- wurtzite-stannite Cu₂HgGeS₄(010) slab: DFT (r2SCAN) ionization potential 5.2 eV
- kanonaite (MnAlSiO₅), gap: HSE06, wavelength: 589, thickness: 500: r²SCAN+U with independent particles and HSE06's gap difference in optical absorption threshold between polarizations 0.06 eV, α(589 nm) 0.00 per μm, maximum theoretical power conversion efficiency (PCE) of a solar absorber layer 500 nm thick 0.0 %, ε∞ (IPA) 3.03, Abbe number 30.7
- SrMgAs₂O₇(104̄) slab [P2₁/c, no. 14]: DFT (r2SCAN) ionization potential 7.4 eV
- ScNi₃₁ [I4/mmm, no. 139]: DFT (r2SCAN) maximum local moment m_max 0.83 μB, volume magnetization μ0M 0.72 T, magnitude of the spin polarization at the Fermi level 74 %, energy by which FM order is favored over the best competing order 30 meV per magnetic atom
- Sc₂TiN [Immm, no. 71]: r²SCAN+rVV10 net spin moment 0.0 μ_B/atom
- LiGa₅ [P6/mmm, no. 191]: r²SCAN+rVV10 E_form 0.1 eV per atom
- In₄Te₃ [Pnnm, no. 58], interstitial H (Hᵢ): the study of a defect (r²SCAN+rVV10, against HSE06's band edges) energy of formation of the defect with the Fermi energy at the gap centre, in the growth limit that favours it 1.17 eV
- GaSiO₃ [I4₁/a, no. 88]: TASK calculated smallest vertical gap minus fundamental gap at the TASK level 0.02 eV
- MgTiN2 [R-3m]: RPA on RPBE's orbitals, for r²SCAN+rVV10's lowest face γ_RPA 1.30 J m-2
- Pd₂P₂O₇ [C2/c, no. 15]: the study of doping limits (r²SCAN, against HSE06's band edges) n-type dopability limit below the conduction-band minimum (CBM) 0.07 eV, p-type doping limit relative to the valence band maximum 0.12 eV
- Rh₂GaGe₂ [P3̄m1, no. 164]: DFT (r2SCAN) mass density 8.88 g cm⁻³, signed distance to the hull of all other phases (positive above) 80 meV per atom, crystal binding energy relative to isolated atoms 4.72 eV per atom, N(EF) 0.24 per eV per atom
- ThGe₂(110) slab [Cmmm, no. 65]: DFT (r2SCAN) E_vac − EF 4.3 eV
- Hf3Zn11 [Immm], (010) surface: the study of adsorption in BEEF-vdW (on RPBE's structures) BEEF-vdW error estimate for E_ads(H) 0.09 eV, BEEF-vdW error estimate for E_ads(N) 0.39 eV, spread of the difference between the H* and N* binding energies across the BEEF-vdW ensemble 0.33 eV
- K₂Zn₃S₄ [Ibam, no. 72]: hybrid DFT (HSE06) calculated Eg 3.9 eV; vs measured: K2Zn3S4 (P2/c): band gap 3.7 eV (powder, diffuse reflectance)
- Sr2AgGe3 [Fmmm]: DFT (r2SCAN) cell volume per atom 25 Å3/atom
- Ta54Be [P4/mmm], no spin: DFT (r2SCAN) cell volume per atom 18 Å3/atom
- Ag2CdGeS4 [Pmn21], neutral Ag vacancy, Ag-rich: DFT (r2SCAN) defect formation enthalpy ΔHf 0.9 eV
- AlSb [F4̄3m, no. 216]: a search for surface states (r²SCAN+rVV10) calculated surface electronic gap from a semilocal exchange-correlation functional 0.89 eV
- Mn5Ir [Cmmm]: DFT (r2SCAN) specific surface energy of the easiest face in its most favourable termination 1.79 J m-2, work function of the most stable termination of the lowest-energy surface 4.65 eV
- V₆₄IrSi₃₁C₃₂ [P6̄m2, no. 187], no spin: DFT (r2SCAN) mass density 5.45 g cm⁻³, crystal binding energy relative to isolated atoms 6.01 eV per atom, N(EF) 0.53 per eV per atom
- Sr₇CoRh₈Te₈O₄₈ [P1, no. 1]: DFT (r2SCAN) (remark: the magnetic order is undecided) maximum local moment m_max 2.52 μB, volume magnetization μ0M 0.13 T, energy by which FM order is favored over the best competing order 1 meV per magnetic atom
- Zn7Ta8VO28 [P1]: DFT (r2SCAN) mass density 7.28 g cm⁻³, signed distance to the hull of all other phases (positive above) 30 meV per atom, crystal binding energy relative to isolated atoms 6.19 eV per atom
- NaPr(CO₃)₂ [Pmc2₁, no. 26]: DFT (r2SCAN) (remark: 4f moments left out) net spin moment 0.0 μ_B/atom
- SrIn2As2 [P63/mmc]: r²SCAN+rVV10 E_form -0.8 eV per atom
- hexagonal Na₂CO₃(101̄1) slab: r²SCAN+rVV10 γ_surf 0.5 J m-2
- TiSn(BO3)2 [R-3]: DFT (r2SCAN) E_form -2.5 eV per atom
- Lu2Ru2O7 [Fd-3m], interstitial Mg: DFT (r2SCAN) ΔV on adding one Mg atom 11.1 Å^3, Δμ_tot of the cell upon incorporation of a single Mg atom 0.11 μB
- BaMg3Ga2 [C2/m], interstitial F: DFT (r2SCAN) binding energy (BE) of one additional F atom 5.03 eV, ΔV on adding one F atom 7.5 Å^3, Δμ_tot of the cell upon incorporation of a single F atom 0.00 μB
- CaGe₂O₅ [P1̄, no. 2]: DFT (r2SCAN) shear modulus 65 GPa, E 167 GPa
- BaCaGa4O8 [Imm2], (110) surface: DFT (r2SCAN) γ_surf 1.4 J m-2
- Te₃SeO₈ [P1̄, no. 2]: r²SCAN+D4 mass density 5.55 g cm⁻³, signed distance to the hull of all other phases (positive above) -5 meV per atom
- GaNb₃O₉ [Pmc2₁, no. 26]: r²SCANh calculated Eg 3.9 eV